Computed values

Al$_{3}$P$_{2}$As (Cc); r2SCAN (remark: doubtful); electron band mass 0.32 m0
HfNbS$_{4}$, two-dimensional structure; WC; average DOS within approximately ±0.2 eV of the Fermi level 0.361 states/eV per atom
Ge$_{2}$S$_{3}$Se, two-dimensional structure; PBE (remark: doubtful); electron affinity (EA) 5.67 eV
layered perovskite LiLaNb$_{2}$O$_{7}$ (I$\bar{4}$m2); SevenNet-l3i5 (machine-learned potential); mean atomic volume 14.1 Å³/atom
zinc-blende BP (F$\bar{4}$3m), -2% uniaxial strain along [110]; PBE+D3 (remark: doubtful); mean atomic volume 11.4 Å³/atom; vs experimental value: unstrained BP (F-43m): volume 11.68 Å³/atom (diffraction)
HfZr$_{2}$N$_{3}$ (P$\bar{3}$m1); WC (remark: doubtful: it includes the strain energy of another functional's geometry); ΔH$_{f}$ -1.91 eV/atom
NiAs-type PtSn; PBE; average DOS within approximately ±0.2 eV of the Fermi level 0.366 states/eV per atom; Fermi velocity averaged over the Fermi surface 9.695 10⁵ m/s
L10 PtZn (P4/mmm); SevenNet-l3i5 (machine-learned potential); softest optical mode frequency at q = 0 (negative if unstable) 136.0 cm⁻¹
ZnPbO$_{2}$ (P4mm), +2% uniaxial strain along [100]; rev-vdW-DF2; calculated VBM–CBM gap 1.59 eV
ScInN$_{2}$ (R$\bar{3}$m); PET-MAD-S 1.6 (machine-learned potential) (remark: without LO-TO splitting); highest optical phonon frequency at Γ 607 cm⁻¹
In$_{2}$GaP$_{3}$ (Cc); LDA; theoretical density 4.732 g/cm3; ⟨d$_{NN}$⟩ 2.401 angstrom; lattice parameter a 6.956 angstrom; b-axis lattice constant 12.07 angstrom; c-axis length 6.944 angstrom; conventional unit cell angle β 109.3 °
TiSi$_{3}$O$_{8}$ (P3), at 1.5 GPa; rigid-ion Morse (force field); mean atomic volume 17.6 Å³/atom